Simulation summary

TaWAl2 (Pm, #6) by r2SCAN → lowest optical-branch frequency at the BZ center (negative for an imaginary mode) 131.6 1/cm
TaNbZnNi (P4mm, #99) by PBEsol → lowest optical-branch frequency at the BZ center (negative for an imaginary mode) 102.8 1/cm, e-ph resistivity at 300 K (I ∥ ab) 33.50 μΩ·cm, ρ_c (phonon-limited, 300 K) 31.46 μΩ·cm, electron-phonon mass enhancement parameter λ 0.854, average distance an electron travels between collisions at 300 K 3.572 nm
K2CaMgP2 (P-4m2, #115) by PBEsol → lowest optical-branch frequency at the BZ center (negative for an imaginary mode) 82.75 1/cm, orientationally averaged electronic relative permittivity ε_r,∞ 5.918, directionally averaged lattice thermal conductivity κ_L at 300 K 1.966 W m⁻¹ K⁻¹, κ_L perpendicular to c at 300 K 2.241 W m⁻¹ K⁻¹, lattice thermal conductivity κ_L along c at 300 K 1.416 W m⁻¹ K⁻¹, Tr(κ_L)/3 at 300 K with zero isotopic mass variance 1.979 W m⁻¹ K⁻¹
HfTiO (P3m1, #156), on the lattice of HfZrO by PBEsol → lowest optical-branch frequency at the BZ center (negative for an imaginary mode) 84.61 1/cm
c-Zr3N4 (I-43d, #220), +1% biaxial strain in the (110) plane, other dimensions held by PET-OMat-S (machine-learned potential) → lowest optical-branch frequency at the BZ center (negative for an imaginary mode) 112.0 1/cm
PbZnSSe (P63mc, #186) by r2SCAN+rVV10 → lowest optical-branch frequency at the BZ center (negative for an imaginary mode) 19.63 1/cm
1T-SnSe2 (P-3m1), +3% uniaxial strain along [11-20] by PET-OMat-S+D3(BJ) (machine-learned potential) (remark: doubtful: it relaxed to a cell whose proportions differ from the given one's by over 8%) → lowest optical-branch frequency at the BZ center (negative for an imaginary mode) 126.5 1/cm, directionally averaged lattice thermal conductivity κ_L at 300 K 4.823 W m⁻¹ K⁻¹, κ_L perpendicular to c at 300 K 6.639 W m⁻¹ K⁻¹, lattice thermal conductivity κ_L along c at 300 K 1.190 W m⁻¹ K⁻¹, Tr(κ_L)/3 at 300 K with zero isotopic mass variance 4.909 W m⁻¹ K⁻¹ [experimental value: unstrained SnSe2 (P-3m1): thermal conductivity 6.9 W/(m K) (single crystal, in the basal plane, 300 K, laser flash), thermal conductivity 0.9 W/(m K) (single crystal, along c, 300 K, laser flash)]
rhombohedral KNbO3 (R3m), -1% biaxial strain in the (11-20) plane by r2SCAN+D3(BJ) → lowest optical-branch frequency at the BZ center (negative for an imaginary mode) 149.3 1/cm, orientationally averaged electronic relative permittivity ε_r,∞ 5.058, n_∞ (orientational average) 2.249 [experimental value: unstrained KNbO3 (Amm2): electronic permittivity 4.69, refractive index 2.33 (at 633 nm)]
RbAgC2 (P4/mmm, #123) by PBEsol → lowest optical-branch frequency at the BZ center (negative for an imaginary mode) 41.61 1/cm
Ba2LaNbO6 (C2/m), +2% uniaxial strain along [100], other dimensions held by LC-ωPBE → lowest optical-branch frequency at the BZ center (negative for an imaginary mode) 10.14 1/cm
ordered Cd0.25Hg0.75Te (Amm2, #38), +1.8% shear strain between [001] and [100] by r2SCAN → lowest optical-branch frequency at the BZ center (negative for an imaginary mode) 16.44 1/cm
BaAs2 (P21/m, #11) by PBEsol → lowest optical-branch frequency at the BZ center (negative for an imaginary mode) 58.38 1/cm
MgCdHg2Se4 (I-42m, #121), -1.6% uniaxial strain along [100] by PBE0 → lowest optical-branch frequency at the BZ center (negative for an imaginary mode) 26.32 1/cm
ordered Sr0.5Ca0.5Sb2 (P-1, #2), +1% biaxial strain in the (001) plane, other dimensions held by PET-OMat-S (machine-learned potential) → lowest optical-branch frequency at the BZ center (negative for an imaginary mode) 34.31 1/cm
YCr2SiP (I4mm, #107) by PBEsol (remark: not the ground state) → lowest optical-branch frequency at the BZ center (negative for an imaginary mode) 162.4 1/cm
FeRhCoSi (F-43m, #216) by MACE-MPA-0 (machine-learned potential) → lowest optical-branch frequency at the BZ center (negative for an imaginary mode) 189.0 1/cm